LDA run on Ag5InSnSb [Pmm2], +3% biaxial strain in the (001) plane finished: average volume per atom = 19 Å³ per atom
GFN1-xTB (tight binding) run on Ti₂ZrHfSe₈ [Pmm2, #25], -1% biaxial strain in the (001) plane (remark: doubtful: it relaxed to a cell whose proportions differ from the given one's by over 8%) finished: average volume per atom = 24 Å³ per atom
PBE+U run on HfCoLi₂F₈ [I4̄, #82] finished: average volume per atom = 11 Å³ per atom
PET-OMAD-S (machine-learned potential) run on Ge₂Si₄C [Cm, #8], -2% biaxial strain in the (010) plane finished: average volume per atom = 17 Å³ per atom
PBE run on α-titanium finished: average volume per atom = 17 Å³ per atom [measured: volume 17.66 Å³/atom (diffraction)]
PBEsol run on In₅CuS₈ [F4̄3m, #216] finished: average volume per atom = 22 Å³ per atom
AM05 run on FeNi₃ [Fm3̄m, #225] finished: average volume per atom = 11 Å³ per atom [measured: FeNi3 (Pm-3m): volume 11.14 Å³/atom (diffraction)]
r2SCAN+D3(BJ)-ATM run on LiAlTe₂ (lithium aluminum ditelluride) [Amm2, #38] finished: average volume per atom = 27 Å³ per atom
PET-OMat-S (machine-learned potential) run on Ga₅As₄Sb [Cm, #8], +4.5% uniaxial strain along [010] finished: average volume per atom = 26 Å³ per atom
rigid-ion Morse (force field) run on ZrGeSiO₆ [P2, #3] finished: average volume per atom = 19 Å³ per atom
r2SCAN run on In3PAs2 [Pmm2], +2% biaxial strain in the (001) plane finished: average volume per atom = 28 Å³ per atom
PBE+D4 run on Zn₃S₂Se [C222, #21] finished: average volume per atom = 19 Å³ per atom